DFT results

LiBiO$_{3}$(001) slab [C2/m, #12]
functional: band alignment in G0W0 (on r²SCAN's bands)
E$_{vac}$ − E$_{VBM}$ (G0W0, lowest-energy surface): 8.09 eV
G0W0 electron affinity: 5.27 eV

ZrTiO$_{4}$(100) slab [I$\bar{4}$m2, #119]
functional: DFT (r2SCAN)
surface energy per unit area: 0.9 J/m^2

CdInIO$_{6}$ [P321, #150]
functional: HSE06+D3
ion-clamped dielectric constant: 3.62
lowest optical phonon frequency ω$_{opt}$(Γ): 87 1/cm
top of the phonon spectrum at Γ with the LO–TO correction applied: 800 1/cm

NaCl-type ZrP
functional: r²SCAN+rVV10
mean atomic volume: 18 Å³/atom
measured: volume = 18.30 Å³/atom (diffraction)

Ac$_{2}$ThN$_{2}$ [P$\bar{3}$m1, #164]
functional: DFT (r2SCAN)
ρ: 9.60 g/cm3
signed distance to the hull of all other phases (positive above): 90 meV per atom
atomization energy per atom: 5.68 eV per atom
N(E$_{F}$): 0.57 per eV per atom

Au/Pd(100) (ε = −2%, T = 320 K, F = 0.15 ML/s)
functional: PBE hop and exchange barriers with kinetic Monte Carlo
proportion of atoms substituted into the seed layer by exchange: 0.0 %

La$_{2}$N [R$\bar{3}$m, #166]
functional: DFT (r2SCAN)
calculated energy band gap: 0.0 eV

PaAsO [P4/nmm]
functional: DFT (r2SCAN)
formation energy per atom: -2.4 eV per atom

Cu: the Cu(111) surface with 1 Cl, 2 O and 1 H added, structure 7f37fd
functional: PBEsol
E − E$_{initial}$: 1.18 eV

hexagonal CsCdBr$_{3}$, H interstitial
functional: r²SCAN+rVV10, against HSE06's band edges
depth of the hydrogen interstitial donor level below the conduction band edge: 1.58 eV
acceptor level above the VBM: 2.54 eV
ionization energy of the deepest defect level, measured from the nearer band edge: 1.58 eV

BaCo2Ge2 [I4/mmm]
functional: DFT-PBE
calculated energy band gap: 0.0 eV

Na$_{3}$H(OH)$_{2}$ [C2/m, #12]
functional: DFT (r2SCAN)
total magnetic moment per atom: 0.0 μB/atom

BaPd$_{2}$Sb$_{2}$(103) slab [I4/mmm, #139]
functional: r²SCAN+rVV10
surface energy per unit area: 0.7 J/m^2

Cd$_{2}$GeO$_{4}$ [Pna2$_{1}$, #33]
functional: DFT (r2SCAN)
ρ: 6.53 g/cm3
signed distance to the hull of all other phases (positive above): 30 meV per atom
atomization energy per atom: 4.02 eV per atom
measured: Cd2GeO4 (olivine, Pnma): density = 6.4 g/cm³ (direct density measurement)

MgO [P6$_{3}$/mmc, #194]
functional: hybrid DFT (HSE06)
calculated energy band gap: 6.2 eV
measured: MgO (magnesia, Fm-3m): band gap = 7.8 eV

Li$_{2}$WN$_{2}$ [P6$_{3}$/mmc, #194]
functional: DFT (r2SCAN)
mean atomic volume: 9 Å³/atom

LiIn$_{2}$S$_{3}$I [Cm, #8]
functional: r²SCAN+rVV10
mean atomic volume: 27 Å³/atom

Ba2BiScO6 [Fm-3m]
functional: DFT (r2SCAN)
formation energy per atom: -2.7 eV per atom

SrCaBe$_{4}$As$_{4}$ [P$\bar{3}$m1, #164]
functional: the study of doping limits (r²SCAN+rVV10, against HSE06's band edges)
p-type doping limit above the VBM: -1.08 eV
depth of the n-type pinning level below the bottom of the conduction band: 0.10 eV

NaHgF3 [Pnma]
functional: DFT (r2SCAN)
formation energy per atom: -2.1 eV per atom

SnS, doped with 10^18.7 cm⁻³ Li, grown at 300 °C with anion share 0.5
functional: r²SCAN
log10 hole carrier concentration (cm-3): 19.04
acceptor transition level relative to the VBM: 0.00141 eV
log₁₀ of the solute saturation concentration in cm⁻³: 19.89
solute supersaturation Δμ: -0.260 eV

LaCuO3 [R-3c]
functional: DFT (r2SCAN)
total magnetic moment per atom: 0.0 μB/atom

AcIn$_{3}$(100) slab [Pm$\bar{3}$m, #221]
functional: r²SCAN+rVV10
surface energy per unit area: 0.9 J/m^2

CdI2-type IrTe$_{2}$
functional: DFT (r2SCAN)
total magnetic moment per atom: 0.0 μB/atom